With r²SCAN, we obtain for Rb2CuPtO4 [Cmmm] a net magnetic moment μ of 0.00 μB/atom.
Calculations on Li₂FeC (lithium iron carbide) [P6/mmm, #191] with r²SCAN yield a maximum magnetic moment on an individual atom of 2.73 Bohr magnetons, a spontaneous magnetization of 0.00 T, an unsigned degree of spin polarisation at EF of 0.0 % and an energy of the lowest non-ferromagnetic order relative to the ferromagnetic state of -287 meV per magnetic atom.
With PBE, we obtain for KMnTe₂ (potassium manganese telluride) [I-4m2, #119] a density of 4.31 g/cm³, a ΔE vs. competing phases of 118 meV per atom, a cohesive energy of the solid of 2.85 eV/atom and a total density of states (TDOS) at EF of 0.40 per eV per atom.
With PBE, we obtain for KB₆ (potassium boride) [Pm-3m, #221] a shear modulus of 104 GPa and a Young's modulus E of 248 GPa.
Calculations on Ca₂ZnH₆ (calcium zinc hydride) [Fm-3m, #225] with r²SCAN yield a heat of formation of -0.38 eV/atom.
Calculations on RbLiAgCl₃ (rubidium lithium silver chloride) [Cc, #9] with HSE06 yield a heat of formation of -1.55 eV/atom.
Calculations on CsRbSr₂F₆ (cesium rubidium strontium fluoride) [R3, #146] with PBE yield a mean atomic volume of 23.7 Å³ per atom.
With r²SCAN, we obtain for MnCrS2 [R-3m] a heat of formation of -0.94 eV/atom.
Calculations on CePtSi2 [P4/nmm] with r²SCAN yield a mean atomic volume of 20.2 Å³ per atom. Experimentally, CePtSi2 (Cmcm) has a volume of 18.99 Å³/atom (diffraction).
Calculations on DyMg₇ intermetallic [R-3m, #166] with PBE yield a heat of formation of -0.02 eV/atom.
Calculations on SbI3 [R-3] with PBE yield a density of 4.23 g/cm³, a ΔE vs. competing phases of -137 meV per atom and a cohesive energy of the solid of 2.02 eV/atom. As measured, it has a density of 4.917 g/cm³ (hexagonal, 290 K) and a cohesive energy of 1.73 eV per atom (heats of formation).
With HSEsol, we obtain for tetragonal Ag₂CdI₄ [I-42m, #121] a calculated Eg (direct) of 2.82 eV, a density of 5.31 g/cm³ and a ΔE vs. competing phases of -2 meV per atom.
Calculations on CsN₃ (cesium nitride) [C2/m, #12] with G₀W₀@r2SCAN yield a calculated Eg,dir − Eg (G0W0, no excitonic effects) of 0.18 eV.
With r2SCAN+rVV10, we obtain for TlInSnTe₄ (thallium indium tin telluride) [I-4, #82] a mean atomic volume of 37.5 Å³ per atom.
With r2SCAN+rVV10, we obtain for CaEu₂WO₆ (calcium europium tungsten oxide) [R-3, #148] a net magnetic moment μ of 1.40 μB/atom.
Calculations on Rb₂CuInBr₆ (rubidium copper indium bromide) [I4/m, #87] with HSEsol yield a calculated Eg (direct) of 1.09 eV, a density of 4.66 g/cm³ and a ΔE vs. competing phases of 35 meV per atom.
With r²SCAN, we obtain for filled skutterudite CeFe₄P₁₂ [Im-3, #204] a shear modulus of 145 GPa and a Young's modulus E of 339 GPa.
With r2SCAN+rVV10, we obtain for PbLu₂O₄ (lead lutetium oxide) [Cmcm, #63] a mean atomic volume of 14.3 Å³ per atom.
With HSE06, we obtain for SrSnN₂ (strontium tin nitride) [Pna2₁, #33] a calculated band gap of 2.42 eV.
With r²SCAN, we obtain for Ge₂SeS₃ [Pc, #7] a density of 3.50 g/cm³, a ΔE vs. competing phases of 11 meV per atom and a cohesive energy of the solid of 3.56 eV/atom.
Calculations on MgAl2VO12H12 [R3] with a learned potential, on a structure that the potential relaxed and DFT didn't yield a mean atomic volume of the structure optimised with a machine-learned potential and not with DFT of 7.16 Å³ per atom, an energy of formation ΔEf from a machine-learned interatomic potential at the geometry optimized with that potential rather than DFT of -1.804 eV/atom and a MLIP energy above competing phases (MLIP-relaxed structure, no DFT relaxation) of 56 meV per atom.
Calculations on FeOCl [Pmmn, #59] with r2SCAN+U+rVV10 yield a density of 3.62 g/cm³ and a ΔE vs. competing phases of 1 meV per atom. As measured, it has a density of 3.606 g/cm³ (single crystal, X-ray density).
With r²SCAN, we obtain for HfWRe intermetallic [Imma, #74] a mean atomic volume of 17.6 Å³ per atom.
With r²SCAN, we obtain for TaIr₇ intermetallic [Fmmm, #69] a shear modulus of 204 GPa and a Young's modulus E of 515 GPa.